Calculated properties

PET-OMat-S (machine-learned potential) gives 4H-silver ((0001) biaxial strain, ε = -1.5%) a volume of 18 Å³ per atom. Measurements on unstrained Ag (P63/mmc) find a volume of 18.04 Å³/atom (diffraction).
LDA predicts that trigonal TaAl [P-3m1] has a volume of 17 Å³ per atom.
PBEsol gives hexagonal TaNb2CN2 [P-6m2] a volume of 11 Å³ per atom.
PBEsol predicts that MAX-phase Ti2CGe (6 GPa) has a volume of 13 Å³ per atom.
WC gives L12 MgAg3 [Pm-3m] (-1.6% biaxial strain in the (001) plane) a volume of 17 Å³ per atom. Measurements on unstrained MgAg3 (Pm-3m) find a volume of 17.34 Å³/atom (diffraction).
PET-OMAD-S (machine-learned potential) predicts that tetragonal Ge2Si [I4_1/amd] ((001) biaxial strain, ε = +1%) has a volume of 22 Å³ per atom.
PBE predicts that rhombohedral ordered Mg0.5Zn0.5Te [R3m] has a volume of 32 Å³ per atom.
LDA gives C15 HfZn2 [Fd-3m] ((001) biaxial strain, ε = -0.8%) a volume of 15 Å³ per atom. Experimentally, unstrained HfZn2 (Fd-3m) has a volume of 16.34 Å³/atom (diffraction).
PBEsol gives rhombohedral InBNSb [R3m] a volume of 17 Å³ per atom.
PBEsol gives rock-salt zirconium nitride [Fm-3m] a volume of 12 Å³ per atom. Experiment gives it a volume of 11.99 Å³/atom (diffraction).
PET-OMat-S (machine-learned potential) predicts that tetragonal ordered Mg0.5Zn0.5O [P4/mmm] ((001) biaxial strain, ε = +1.2%) has a volume of 10 Å³ per atom.
PBE gives W7Mo [Pm-3] a volume of 16 Å³ per atom.
LDA gives cubic TiCuIrAl [F-43m] a volume of 13 Å³ per atom.
PBE+D3(BJ) gives trigonal ordered Zn0.5Hg0.5Se [P3m1] a volume of 26 Å³ per atom.
PBEsol gives rhombohedral TiSiC2 [R3m] ((0001) biaxial strain, ε = +1%) a volume of 12 Å³ per atom.
PBEsol gives cubic BaLi [Pm-3m] a volume of 41 Å³ per atom.